Ge1 Si1 (P6_3mc), antimony dopant on a silicon site (site 2 of 2), 1 of 16 replaced | r²SCAN | substitution energy 1.03 eV
AuZn (P63/mmc), (10-10) surface, 13.6 Å film | rev-vdW-DF2 (remark: doubtful: it includes the strain energy of another functional's geometry) | surface energy 0.88 J/m2
Bi1 Br4 O4 Sb3, 2D sheet | r²SCAN | mean distance to the nearest neighbour 2.524 Å | height between the outermost atoms 5.681 Å | lattice constant a 5.415 Å | mean distance from Bi to its 4 nearest neighbours 2.387 Å | mean distance from Sb to its 4 nearest neighbours 2.236 Å
antifluorite potassium hexabromoosmate, neutral vacancy on the potassium sublattice, supercell size: 36 atoms | r2SCAN+rVV10 | density of states within about 0.4 eV of the Fermi level 0.319 states/eV per atom | spin polarisation near the Fermi level -97.22 % | net spin moment of the cell 9 μB | largest spin moment on one atom 1.657 μB
orthorhombic LaInO3 (Pnma) | PET-OMAD-S (machine-learned potential) | volume 14.2 Å³/atom; vs experimental value: volume 13.97 Å³/atom (295 K, diffraction)
S1 Se1 W1 (R3m), 2D sheet, 3L | HSE06 | calculated band gap 0.82 eV; vs experimental value: S1 Se1 W1 (R3m): optical gap 1.77 eV (film, 1 layer, 295 K, micro-photoluminescence peak)
As1 K1 Mg1 (P4/nmm) | PBEsol (remark: doubtful) | mean electronic relative permittivity 6.912 | long-wavelength refractive index (mean over directions) 2.629
titanium nitride | PBEsol | lattice constant a 4.206 Å | density 5.522 g/cm³ | mean distance to the nearest neighbour 2.103 Å | shortest distance between two atoms 2.103 Å; vs experimental value: a = 4.235 Å (NaCl type), density 5.43 g/cm³ (face-centred cubic)
ditantalum silicide (I4/mcm) | r²SCAN | density of states within about 0.2 eV of the Fermi level 0.505 states/eV per atom
Si2 Tc2 Th1 (I4/mmm), with +1.6% equibiaxial strain parallel to (001) in the ordered crystal's frame | AM05 | density of states within about 0.4 eV of the Fermi level 0.862 states/eV per atom
molybdenum diphosphide (C2/m), (100) surface plane, 7.4 Å thick film | r²SCAN | work function 4.72 eV
Ge5Si (P63mc), neutral Ge vacancy (site 2 of 5), 36-atom cell | LDA (remark: doubtful: the moment doesn't fit the electron count, so bands are partly filled on this k-mesh) | net spin moment of the cell 0.595 μB | largest spin moment on one atom 0.237 μB